DFT results

Calculations on CsPbBr3 (space group Amm2) with r2SCAN+rVV10 yield a theoretical bandgap of 2.1 eV.

With GW (G₀W₀@PBE), we obtain for CdZnS2 (space group P-4m2) (+1% biaxial strain in the (110) plane, other dimensions held) a theoretical bandgap of 2.1 eV.

Calculations on sodium metaphosphate (NaPO3) (space group No. 167) (+3% biaxial strain in (0001), no Poisson relaxation) with DFT (PBE) yield a theoretical bandgap of 3.4 eV.

With PBE+D3, we obtain for magnesium germanium nitride (MgGeN2) (space group No. 156) (+1.6% biaxial strain in (0001), no Poisson relaxation) a theoretical bandgap of 0.0 eV. As measured, MgGeN2 (Pna21) has a band gap of 4.28 eV (film, optical transmittance).